DFT results

RbW2I2Br5 (Fdd2) / r2SCAN+U / calculated Eg: 2.73 eV
Tl2HgTe2 (Pbam) / HSE06 / calculated Eg: 0.30 eV
RbCl (Pm-3m) / r2SCAN0 / calculated Eg: 7.54 eV [experiment: RbCl (rocksalt, Fm-3m): band gap = 8.2 eV (80 K, direct, Γ15(3/2)-Γ1 interband threshold, optical absorption)]
CdVF4 (P21/c) / HSE06 / calculated Eg: 1.40 eV
NbVBr2Cl4 (C2) / r2SCAN+U+rVV10 / calculated Eg: 0.44 eV
Tl2CdF4 (I4/mmm) / HSE06 / calculated Eg: 3.90 eV
CdNiF6 (R-3) / HSE06 / calculated Eg: 4.16 eV
K4CuAlTe4 (I222) / HSE06 / calculated Eg: 2.84 eV
Ge4P3H7 (P1) / HSE06 / calculated Eg: 0.92 eV
Sr6Mn5Re6O32 (R-3) / r²SCAN / calculated Eg: 0.00 eV
BaPtSi3 (I4mm) / r2SCAN+rVV10 / calculated Eg: 0.00 eV [experiment: band gap = 0 eV (a metal, no gap)]
NaSrPtH3 (P6_3/mmc) / HSE06 / calculated Eg: 1.37 eV
RbSrCl3 (Pnma) / G0W0 with spin-orbit coupling / calculated Eg: 8.61 eV
K3As7 (R3) / HSE06 / calculated Eg: 2.04 eV
Li4SmTl5 (P4/m) / r²SCAN (remark: 4f levels left out) / calculated Eg: 0.00 eV
YBC (Cmcm) / HSE06 / calculated Eg: 0.00 eV